Computed values

compound & space group & case & experiment & theory & remark & result \\
\hline
HfSiC2 & R3m & - & - & mBJ & - & calculated band gap 1.95 eV \\
rock-salt ScSb & Fm-3m & (001) surface, 5.9 Å film & - & DFT (PBE) & - & surface energy 0.51 J/m² \\
(1 0 0)-oriented PbCaB4C4 surface & I422 & slab thickness = 5.4 Å & - & HSE06@PBE & - & ionization potential 4.91 eV \\
Si2CGe & P3m1 & - & - & GFN1-xTB (tight binding) & - & density of states within about 0.4 eV of the Fermi level 0.100 states/eV per atom \\
PbC2O4 (lead(II) oxalate) & P-1 & isolated sheet, 2-layer-thick film & - & LAK & - & ionization potential 5.91 eV \\
ordered Mg0.5Zn0.5Te & P3m1 & - & - & PBEsol+D3(BJ) & doubtful: it includes the strain energy of another functional's geometry & formation energy -0.50 eV per atom \\
Ga2Pd2Ce & P4/nmm & - & - & DFT (PBEsol) & - & volume 18.4 Å³ per atom \\
(0001)-oriented Sn2Cr surface & P6422 & slab thickness = 7.4 Å & - & DFT (PBEsol) & - & surface energy 0.57 J/m² \\
(11-20)-oriented ordered Cd0.5Zn0.5Se surface & P3m1 & slab thickness = 8.3 Å & bulk Cd0.5Zn0.5Se (alloy, F-43m): band gap = 2.1 eV (experimental value quoted from Adachi's 2009 compilation) & HSE06@PBE & - & calculated smallest direct gap 2.662 eV \\
RhCu2 & I4/mmm & (001) surface, 21.8 Å film & - & DFT (PBEsol) & - & surface energy 2.22 J/m² \\
(1 1 0)-oriented Al3Rh surface & P4/mmm & slab thickness = 4.0 Å & - & r2SCAN meta-GGA & - & density of states within about 0.2 eV of the Fermi level 0.533 states/eV per atom \\
Ga5AlP2As4 & P1 & - & - & PET-OMat-S (machine-learned potential) & - & bulk modulus 65 GPa \\
Hg4Cd4TeS3Se4 & R3m & - & - & Stillinger-Weber (force field) & - & volume 27.5 Å³ per atom \\
Mg3Cd5Se2Te6 & Cm & As substituting for Te (site 6 of 6), 1 in 18 & - & r2SCAN meta-GGA & doubtful: it includes the strain energy of another functional's geometry & substitution energy 1.67 eV \\
(0 1 0)-oriented Ti2HfSi3C6 surface & Cm & slab thickness = 9.7 Å & - & PET-OMAD-S (machine-learned potential) & - & surface energy 1.86 J/m² \\
Al6Ni4HfBa & P6/mmm & point defect Pt_Ni (site 1 of 2), sublattice concentration 1/12 & - & PET-OMat-S (machine-learned potential) & - & substitution energy -1.02 eV \\
Al2Ga2In2SbAs5 & C2 & - & - & DFT (PBEsol) & - & volume 25.5 Å³ per atom \\
delta′-niobium mononitride & - & - & NbN (phase not stated): formation enthalpy = -237.7 kJ/mol, or -1.232 eV/atom (298 K) & DFT (PBEsol) & doubtful: it includes the strain energy of another functional's geometry & formation energy -1.36 eV per atom \\
Al4RhRu3 & Im-3m & neutral point defect Al_Rh, 32-atom supercell & - & DFT (PBEsol) & doubtful & density of states within about 0.4 eV of the Fermi level 0.633 states/eV per atom \\
(0 1 0)-oriented SrBa2Si6 surface & C2/m & slab thickness = 6.0 Å & - & r2SCAN+D4+SOC & - & work function 3.45 eV \\
W6MoN7 & P-6m2 & Cl substituting for N (site 2 of 4), 14.3% Cl & - & r2SCAN+D3(BJ)-ATM & - & density of states within about 0.4 eV of the Fermi level 0.466 states/eV per atom \\
Li3As (trilithium arsenide) & Pm-3m & - & - & r2SCAN meta-GGA & - & density of states within about 0.2 eV of the Fermi level 0.440 states/eV per atom \\
GeSb2Te4 (GST-124) & R3m & isolated sheet, layer count 1 & - & optB88-vdW & - & cleavage energy 0.40 J/m² \\
(1 1 0)-oriented alpha-aluminium surface & - & slab thickness = 11.4 Å & Al (fcc, Fm-3m): mean surface energy = 1.1 J/m² & DFT (PBE) & doubtful: it includes the strain energy of another functional's geometry & surface energy 0.98 J/m² \\
Mg3HgS2Te2 & P3m1 & - & - & DFT (PBEsol) & - & volume 28.0 Å³ per atom \\
MoCrSi2 & P21 & (001) surface, 14.1 Å film & - & DFT (PBEsol) & - & work function 4.22 eV \\
ordered Hf0.5Zr0.5O2 & Pc & - & - & AM05 & doubtful: it includes the strain energy of another functional's geometry & energy of mixing from HfO2 and ZrO2 in the P21/c structure 0.848 meV/atom \\
graphite (carbon) & P63/mmc & isolated sheet, layer count 1 & - & r2SCAN+rVV10 & - & cleavage energy 0.36 J/m² \\
(10-10)-oriented wurtzite indium(III) nitride surface & P63mc & slab thickness = 15.3 Å & bulk InN (P63mc): band gap = 0.7 eV (approximate) & r2SCAN+D3(BJ)-ATM & - & calculated band gap 0.28 eV \\
MoSeTe & P-3m1 & isolated sheet, layer count 1 & - & rVV10 & - & calculated band gap 1.33 eV \\
2H-copper(I) gallium oxide & P63/mmc & point defect N_O, sublattice concentration 1/16 & undoped CuGaO2 (phase not stated): optical gap = 3.6 eV (direct absorption edge, at F and L points) & HSE06 hybrid DFT & - & calculated widest gap near the Fermi level 1.502 eV; calculated gap between filled and empty levels 0.000 eV; net spin moment of the cell 1 μB; largest spin moment on one atom 0.305 μB \\
Hf3SiO8 & R-3 & - & - & MACE-MPA-0 (machine-learned potential) & doubtful & formation energy -3.32 eV per atom \\